Within LDA, Mn$_2$SSe (P4mm) (+1.5% biaxial strain in (001), no Poisson relaxation) is found to have a total magnetic moment per atom of 0.00 Bohr magnetons per atom.
Mn$_2$SeTe (C222) (ε_[001] = +2%, uniaxial) was studied in LDA, where its total magnetic moment per atom equals 0.00 Bohr magnetons per atom.
AlFe$_3$ (Fm$\bar{3}$m) was studied in LDA, where its total magnetic moment per atom equals 1.47 Bohr magnetons per atom. In the lab, AlFe3 (Fm-3m) shows a saturation moment per atom of 1.3 μB.
Within PBEsol, MnCoB2 (P21/m) is found to have a total magnetic moment per atom of 0.46 Bohr magnetons per atom. Measurements on Co0.5Mn0.5B (alloy, Pnma) find a saturation moment per atom of 0.4245 μB (VSM).
V$_2$CrScO$_8$ (C2/m) was studied in PBE+U, where its total magnetic moment per atom equals 0.25 Bohr magnetons per atom.
Within PBE, CrInO$_3$ (R3c) (+2% biaxial strain in (11$\bar{2}$0), no Poisson relaxation) is found to have a total magnetic moment per atom of 0.60 Bohr magnetons per atom.
Within PW91, SnNiAg$_2$ (F$\bar{4}$3m) (keeping the Cu$_2$NiSn lattice) is found to have a total magnetic moment per atom of 0.00 Bohr magnetons per atom.
Fe$_4$O$_3$F$_5$ (Cmcm) was studied in r2SCAN, where its total magnetic moment per atom equals 0.08 Bohr magnetons per atom.
TaMoIn6 (P4/mmm) was studied in PBE, where its total magnetic moment per atom equals 0.12 Bohr magnetons per atom.
Within PBEsol, NbVO$_4$ (P2$_1$/c) is found to have a total magnetic moment per atom of 0.33 Bohr magnetons per atom.
AlNiY$_3$S$_7$ (P6$_3$) (-2% (0001) biaxial strain) was studied in PBE (remark: not the ground state; doubtful), where its total magnetic moment per atom equals 0.00 Bohr magnetons per atom.
Within PBE+U, Fe$_3$SiO$_5$ (Pmn2$_1$) is found to have a total magnetic moment per atom of 0.00 Bohr magnetons per atom.
Within WC, MnHgTe$_2$ (P$\bar{3}$m1) (keeping the CdMnTe$_2$ lattice) is found to have a total magnetic moment per atom of 0.87 Bohr magnetons per atom.
Within PBE+U, Ta$_4$Mn$_3$O$_{12}$F$_2$ (R$\bar{3}$m) is found to have a total magnetic moment per atom of 0.71 Bohr magnetons per atom.
Within PBE, Ru$_3$VZr$_2$Si$_3$ (Amm2) is found to have a total magnetic moment per atom of 0.12 Bohr magnetons per atom.
Co3Fe (P-3m1) was studied in r2SCAN, where its total magnetic moment per atom equals 2.02 Bohr magnetons per atom.
Within r2SCAN, Ni$_9$Fe$_2$Mn (P$\bar{3}$m1) (+1.5% biaxial strain in (0001), no Poisson relaxation) is found to have a total magnetic moment per atom of 1.35 Bohr magnetons per atom.
CoFeF$_4$ (Cmmm) was studied in SCAN, where its total magnetic moment per atom equals 0.17 Bohr magnetons per atom.
Within r2SCAN, Ni$_3$Mn (P4/mmm) (ε_[001] = +1.6%, uniaxial) is found to have a total magnetic moment per atom of 0.00 Bohr magnetons per atom. When unstrained Ni3Mn (Cu3Au(L1_2) type, ordered, Pm-3m) is measured, the saturation moment per atom is 1.1 μB (extrapolated to 0 K, highest reported value).
Within LDA, NiCoHf$_2$Si$_2$ (R3m) is found to have a total magnetic moment per atom of 0.00 Bohr magnetons per atom.
VZr (Cmmm) was studied in vdW-DF-cx (remark: not the ground state), where its total magnetic moment per atom equals 0.39 Bohr magnetons per atom.
An atomically thin sheet of TaCrSe$_4$ was studied in PBEsol, where its total magnetic moment per atom equals 0.41 Bohr magnetons per atom.
B2 TiAu (Pm-3m) was studied in PBE, where its total magnetic moment per atom equals 0.46 Bohr magnetons per atom.
Within LDA, NbFeS$_4$ (P2/m) is found to have a total magnetic moment per atom of 0.14 Bohr magnetons per atom.